Calculated properties

With MACE-MPA-0 (machine-learned potential), we obtain for NbGeC2 [P3m1] a Voigt–Reuss–Hill shear modulus of 47.24 GPa, a Hill-averaged Young's modulus of 130.1 GPa, a stiffness matrix element C11 of 269.2 GPa, a stiffness matrix element C12 of 123.2 GPa, a stiffness matrix element C13 of 124.3 GPa and a stiffness matrix element C33 of 314.8 GPa.
Calculations on Ge2Si [P3m1] with GW (G₀W₀@PBE) yield a computed bandgap energy of 0.88 eV.
With DFT (PBE), we obtain for CdSnCuO3 [Pmm2] a density of states within about 0.4 eV of the Fermi energy of 0.202 states/eV per atom.
With SevenNet-0 (machine-learned potential), we obtain for TiWCN [R3m] (remark: doubtful: it relaxed to a cell whose proportions differ from the given one's by over 8%; without LO-TO splitting) a highest Γ-point phonon frequency of 602 cm-1.
With GLLB-SC, we obtain for ordered Cd0.75Zn0.25S0.25Se0.75 [Cm] a hole conductivity effective mass (directional harmonic mean) of 0.330 m0.
With SevenNet-0 (machine-learned potential), we obtain for ordered AlAs0.5Sb0.5 [R3m] (+2.4% (10-10) biaxial strain, out-of-plane dimension fixed) (remark: without LO-TO splitting) a highest Γ-point phonon frequency of 285 cm-1.
With MACE-MPA-0 (machine-learned potential), we obtain for Zr4O7S [Pmm2] an E_f of -3.15 eV/atom.
Calculations on antimony trisulfide [R-3m] (+1.5% biaxial strain parallel to (0001)) with PBE+D3(BJ) yield a perpendicular strain ε⊥ along the (0001) normal of -1.556 %.
With PBE+D3(BJ), we obtain for Sc2PCl2Br [P2/m] (remark: doubtful) a hole conductivity effective mass (directional harmonic mean) of 2.558 m0.
With GFN1-xTB (tight binding), we obtain for ZB indium phosphide (ε_[110] = -0.75%, uniaxial) (remark: without LO-TO splitting) a highest Γ-point phonon frequency of 335 cm-1. In experiments on InP (F-43m), the highest zone-centre phonon is 304 cm⁻¹ (at room temperature, by Raman scattering, on a single crystal).
With GFN1-xTB (tight binding), we obtain for ZrNb7 [P2/m] (remark: doubtful: it relaxed to a cell whose proportions differ from the given one's by over 8%) a Voigt–Reuss–Hill shear modulus of 28.48 GPa and a Hill-averaged Young's modulus of 75.65 GPa.
With RPBE, we obtain for Sn2GeSi [P3m1] (remark: doubtful) a Voigt–Reuss–Hill shear modulus of 31.30 GPa, a Hill-averaged Young's modulus of 76.69 GPa, a stiffness matrix element C11 of 93.37 GPa, a stiffness matrix element C12 of 26.92 GPa, a stiffness matrix element C13 of 17.82 GPa and a stiffness matrix element C33 of 106.7 GPa.
Calculations on Ni6MoSi6 [P6/mmm] with DFT (PBE) yield a cell volume per atom of 11.9 Å³ per atom.
Calculations on a sheet of SnSSe (+3% biaxial strain in its plane) with DFT (PBEsol) yield a strain energy of 17.09 meV per atom and an average in-plane stress (tensile positive) of 2.244 N/m.
Calculations on a sheet of HfSn3Se6S2 with DFT (PBEsol) yield an electron affinity (EA) of 5.82 eV.
Calculations on Rb4PdPtC4 [C2/m] (shear strain of +3% between the [010] and [100] directions) with CHGNet 0.3.0 (machine-learned potential) yield a strain energy of 0.495 meV per atom and a σ_shear of 0.199 GPa.
With DFT (PBEsol), we obtain for Ni3CuIn2 [P-6m2] (at 12 GPa) a cell parameter a of 4.178 Å, a c-axis length of 5.088 Å, a ρ of 10.13 g/cm^3 and an average distance from each atom to its closest neighbor of 2.452 Å.
With DFT (PBE), we obtain for pyrite-type PtP2 [Pa-3] a lowest zone-center optical phonon frequency (negative if imaginary) of 125.0 cm-1.
Calculations on β-Si3N4 [P63/m] (-1.2% biaxial strain in the (0001) plane) with DFT (LDA) yield a cell volume per atom of 10.1 Å³ per atom. When unstrained Si3N4 (P63/m) is measured, the volume is 10.40 Å³/atom (295 K, diffraction).
With LDA (VWN)+U, we obtain for VSnS4 [P3m1] (non-spin-polarized) a computed bandgap energy of 0.00 eV.
Calculations on SrLaInO4 [I4mm] with DFT (PBE) yield a conduction-band effective mass of 0.38 m0.
With Tersoff (force field), we obtain for GeSi5 [P3m1] (+1% biaxial strain parallel to (0001)) a cell volume per atom of 20.7 Å³ per atom.
With DFT (PBEsol), we obtain for Li2TlAl [Fm-3m] a cell volume per atom of 17.4 Å³ per atom.
With r²SCAN+D3(BJ), we obtain for GeSSe [C2/m] a cell volume per atom of 21.4 Å³ per atom.